Ga2 Gd1 La1 Ni4 [P-6m2], pressure: 4 GPa
functional: DFT (PBEsol)
atomic volume: 16.2 Å3/atom

Au1 Co1 Cu4 Sn6 [P-3m1]
functional: SevenNet-l3i5 (machine-learned potential)
atomic volume: 19.5 Å3/atom

LiHg2AlSe4 [I-4]
functional: AM05
atomic volume: 25.9 Å3/atom

CuZnAs [P63mc], -1.5% biaxial strain in the (11-20) plane
functional: SevenNet-0 (machine-learned potential)
atomic volume: 17.9 Å3/atom

dicalcium ruthenate [Cmce], pressure: 12 GPa
functional: MACE-MPA-0 (machine-learned potential)
atomic volume: 11.9 Å3/atom
expt.: Ca2RuO4 (Pbca) at ambient pressure: volume = 12.69 Å³/atom (diffraction)

Al1 Bi2 In5 P4 [P3m1]
functional: r2SCAN+SOC
atomic volume: 28.6 Å3/atom

K3CrO8 [I-42m]
functional: vdW-DF2
atomic volume: 15.0 Å3/atom
expt.: volume = 14.14 Å³/atom (173 K, diffraction)

Mo1 Ru3 [Pmm2], uniaxially strained by +1% along [010]
functional: PET-OMat-S (machine-learned potential)
atomic volume: 14.3 Å3/atom

titanium diselenide [P63mc]
functional: rev-vdW-DF2
atomic volume: 21.9 Å3/atom
expt.: TiSe2 (P-3m1): volume = 21.80 Å³/atom (diffraction)

Al3 As3 In1 N1 [Pmm2]
functional: DFT (r2SCAN)
atomic volume: 20.0 Å3/atom

Cu1 O3 Pt1 [R-3]
functional: DFT (r2SCAN)
atomic volume: 10.7 Å3/atom

Ir1 O8 Ti2 W1 [Cmm2], pressure: 20 GPa
functional: PET-OMat-S (machine-learned potential)
atomic volume: 10.4 Å3/atom